Calculated properties

crystal & space group & system & measured & method & remark & result \\
\hline
cubic AgAlSc$_{2}$ & F-43m & - & - & PBE & - & direction-averaged ρλ 21.94 10⁻¹⁶ Ω m² \\
Fe2CoNi & P4/mmm & - & - & PBE & - & direction-averaged ρλ 6.899 10⁻¹⁶ Ω m²; basal-plane ρλ 7.327 10⁻¹⁶ Ω m²; (ρλ)_c 6.176 10⁻¹⁶ Ω m² \\
tetragonal N$_{3}$VZr$_{2}$ & I4/mmm & on the lattice of HfZr2N3 & - & PBE & - & direction-averaged ρλ 11.98 10⁻¹⁶ Ω m²; basal-plane ρλ 9.113 10⁻¹⁶ Ω m²; (ρλ)_c 32.31 10⁻¹⁶ Ω m² \\
rhombohedral Co$_{3}$Ir & R-3m & - & - & PBEsol & - & direction-averaged ρλ 5.243 10⁻¹⁶ Ω m²; basal-plane ρλ 4.889 10⁻¹⁶ Ω m²; (ρλ)_c 6.131 10⁻¹⁶ Ω m² \\
tetragonal AlMoW & I4mm & - & - & PBEsol & - & direction-averaged ρλ 9.568 10⁻¹⁶ Ω m²; basal-plane ρλ 11.83 10⁻¹⁶ Ω m²; (ρλ)_c 6.920 10⁻¹⁶ Ω m²; Poisson's ratio (Voigt–Reuss–Hill average) 0.301; v$_{L}$ (polycrystal) 5.591 km s⁻¹; transverse sound velocity v$_{t}$ of the polycrystalline aggregate 2.984 km s⁻¹ \\
trigonal CoGeNi & P3m1 & - & - & PBE & - & direction-averaged ρλ 11.40 10⁻¹⁶ Ω m²; basal-plane ρλ 9.685 10⁻¹⁶ Ω m²; (ρλ)_c 17.64 10⁻¹⁶ Ω m² \\
tetragonal CoNiSi$_{2}$Zr & I-4m2 & - & - & PBEsol & - & direction-averaged ρλ 10.26 10⁻¹⁶ Ω m²; basal-plane ρλ 12.29 10⁻¹⁶ Ω m²; (ρλ)_c 7.715 10⁻¹⁶ Ω m² \\
tetragonal CNZr$_{2}$ & P4/mmm & - & - & PBE & - & direction-averaged ρλ 11.52 10⁻¹⁶ Ω m²; basal-plane ρλ 11.91 10⁻¹⁶ Ω m²; (ρλ)_c 10.80 10⁻¹⁶ Ω m²; Poisson's ratio (Voigt–Reuss–Hill average) 0.207; v$_{L}$ (polycrystal) 8.257 km s⁻¹; transverse sound velocity v$_{t}$ of the polycrystalline aggregate 5.021 km s⁻¹ \\
trigonal AgCoCuIr & P3m1 & - & - & PBE & - & direction-averaged ρλ 8.158 10⁻¹⁶ Ω m²; basal-plane ρλ 6.887 10⁻¹⁶ Ω m²; (ρλ)_c 12.93 10⁻¹⁶ Ω m² \\
hexagonal AuHg & P6$_{3}$/mmc & - & - & PBE & - & direction-averaged ρλ 15.79 10⁻¹⁶ Ω m²; basal-plane ρλ 14.43 10⁻¹⁶ Ω m²; (ρλ)_c 19.44 10⁻¹⁶ Ω m²; Poisson's ratio (Voigt–Reuss–Hill average) 0.421 \\
Pt2CuIn & P4/mmm & - & - & PBEsol & - & direction-averaged ρλ 15.38 10⁻¹⁶ Ω m²; basal-plane ρλ 18.44 10⁻¹⁶ Ω m²; (ρλ)_c 11.54 10⁻¹⁶ Ω m²; Poisson's ratio (Voigt–Reuss–Hill average) 0.341; v$_{L}$ (polycrystal) 4.334 km s⁻¹; transverse sound velocity v$_{t}$ of the polycrystalline aggregate 2.131 km s⁻¹ \\
TiCoCuNi & P4mm & on the lattice of TiCoCuAl & - & PBEsol & - & direction-averaged ρλ 9.670 10⁻¹⁶ Ω m²; basal-plane ρλ 8.265 10⁻¹⁶ Ω m²; (ρλ)_c 14.65 10⁻¹⁶ Ω m² \\
trigonal CCrN$_{2}$Ti$_{2}$ & P3m1 & - & - & PBE & - & direction-averaged ρλ 18.34 10⁻¹⁶ Ω m²; basal-plane ρλ 17.27 10⁻¹⁶ Ω m²; (ρλ)_c 20.93 10⁻¹⁶ Ω m² \\
tetragonal FeIr$_{2}$Ni & P4/mmm & - & - & PBE & not the ground state & direction-averaged ρλ 5.316 10⁻¹⁶ Ω m²; basal-plane ρλ 5.246 10⁻¹⁶ Ω m²; (ρλ)_c 5.462 10⁻¹⁶ Ω m² \\
tetragonal AlNi & P4/mmm & on the lattice of TiAl & - & PBEsol & - & direction-averaged ρλ 9.470 10⁻¹⁶ Ω m²; basal-plane ρλ 11.33 10⁻¹⁶ Ω m²; (ρλ)_c 7.125 10⁻¹⁶ Ω m² \\
trigonal NTiW & P3m1 & - & - & PBEsol & - & direction-averaged ρλ 10.01 10⁻¹⁶ Ω m²; basal-plane ρλ 10.33 10⁻¹⁶ Ω m²; (ρλ)_c 9.432 10⁻¹⁶ Ω m²; Poisson's ratio (Voigt–Reuss–Hill average) 0.279; v$_{L}$ (polycrystal) 6.375 km s⁻¹; transverse sound velocity v$_{t}$ of the polycrystalline aggregate 3.531 km s⁻¹ \\
PtNi2CoAl2 & P4mm & - & - & PBE & - & direction-averaged ρλ 10.42 10⁻¹⁶ Ω m²; basal-plane ρλ 8.621 10⁻¹⁶ Ω m²; (ρλ)_c 17.86 10⁻¹⁶ Ω m² \\
rhombohedral AsIn$_{2}$P & R-3m & - & - & PBEsol & - & direction-averaged ρλ 9.733 10⁻¹⁶ Ω m²; basal-plane ρλ 9.863 10⁻¹⁶ Ω m²; (ρλ)_c 9.485 10⁻¹⁶ Ω m²; Poisson's ratio (Voigt–Reuss–Hill average) 0.318; v$_{L}$ (polycrystal) 4.309 km s⁻¹; transverse sound velocity v$_{t}$ of the polycrystalline aggregate 2.227 km s⁻¹ \\
tetragonal C$_{2}$SiZr & P4/mmm & - & - & PBEsol & - & direction-averaged ρλ 14.05 10⁻¹⁶ Ω m²; basal-plane ρλ 16.44 10⁻¹⁶ Ω m²; (ρλ)_c 10.88 10⁻¹⁶ Ω m²; Poisson's ratio (Voigt–Reuss–Hill average) 0.232; v$_{L}$ (polycrystal) 8.470 km s⁻¹; transverse sound velocity v$_{t}$ of the polycrystalline aggregate 5.004 km s⁻¹ \\
tetragonal CHf$_{2}$N & P4/mmm & - & - & PBE & - & direction-averaged ρλ 11.32 10⁻¹⁶ Ω m²; basal-plane ρλ 11.62 10⁻¹⁶ Ω m²; (ρλ)_c 10.78 10⁻¹⁶ Ω m²; Poisson's ratio (Voigt–Reuss–Hill average) 0.196; v$_{L}$ (polycrystal) 6.280 km s⁻¹; transverse sound velocity v$_{t}$ of the polycrystalline aggregate 3.862 km s⁻¹ \\
trigonal NNbTa & P3m1 & - & - & PBE & doubtful & direction-averaged ρλ 10.30 10⁻¹⁶ Ω m²; (ρλ)_c 9.494 10⁻¹⁶ Ω m² \\
tetragonal CHfNZr & P4/mmm & - & - & PBEsol & - & direction-averaged ρλ 11.27 10⁻¹⁶ Ω m²; basal-plane ρλ 11.69 10⁻¹⁶ Ω m²; (ρλ)_c 10.50 10⁻¹⁶ Ω m²; Poisson's ratio (Voigt–Reuss–Hill average) 0.204; v$_{L}$ (polycrystal) 7.163 km s⁻¹; transverse sound velocity v$_{t}$ of the polycrystalline aggregate 4.370 km s⁻¹ \\
trigonal AlCuNi & P3m1 & - & - & PBEsol & - & direction-averaged ρλ 8.690 10⁻¹⁶ Ω m²; basal-plane ρλ 8.977 10⁻¹⁶ Ω m²; (ρλ)_c 8.166 10⁻¹⁶ Ω m²; Poisson's ratio (Voigt–Reuss–Hill average) 0.328; v$_{L}$ (polycrystal) 5.775 km s⁻¹; transverse sound velocity v$_{t}$ of the polycrystalline aggregate 2.923 km s⁻¹ \\
Ru & - & - & Poisson's ratio 0.25 (hcp, 298 K, annealed), longitudinal speed of sound 6530 m/s, transverse speed of sound 3740 m/s, or 3.74 km/s (hcp); Ru (P63/mmc): product of resistivity and mean free path 5.06 10⁻¹⁶ Ω m² (film, by Fuchs' model, Fuchs-Sondheimer fit of resistivity against thickness) & PBEsol & - & direction-averaged ρλ 4.575 10⁻¹⁶ Ω m²; basal-plane ρλ 5.146 10⁻¹⁶ Ω m²; (ρλ)_c 3.743 10⁻¹⁶ Ω m²; Poisson's ratio (Voigt–Reuss–Hill average) 0.240; v$_{L}$ (polycrystal) 7.152 km s⁻¹; transverse sound velocity v$_{t}$ of the polycrystalline aggregate 4.184 km s⁻¹ \\